Calculated properties

TiVO₄ (Pmn2₁) by AM05 → highest spin magnetic moment among all atomic sites 0.940 Bohr magnetons
ScAlN₂ (P3m1) by HSE06 hybrid DFT → calculated minimum direct band gap 4.173 eV
Sr2CaCl6 (I4/mmm) by PET-MAD-S 1.6 (machine-learned potential) → wavenumber of the lowest-lying optical phonon at the Brillouin zone centre (negative if imaginary) -68.75 1/cm
fcc In by r2SCAN meta-GGA → volume 26 Å³ per atom; vs measured: In (I4/mmm): volume = 26.14 Å³/atom (diffraction)
CoSe (P6₃/mmc), -3.6% [0001] uniaxial strain by DFT-LDA (remark: doubtful) → ⟨vF⟩ 3.454 10⁵ m/s
HfZrCl₈ (P2) by HSE06@PBE → calculated band gap 5.2 eV
HgBe₃S₃Se (P3m1) by PET-OMat-S+D3(BJ) (machine-learned potential) (remark: without LO-TO splitting) → highest Γ-point phonon frequency 652 1/cm
Zr2Nb3CN4 (Immm), -1% biaxial strain in the (001) plane by MACE-MPA-0 (machine-learned potential) → strain energy Es 3.079 meV/atom, mean biaxial stress (tension positive) -4.263 GPa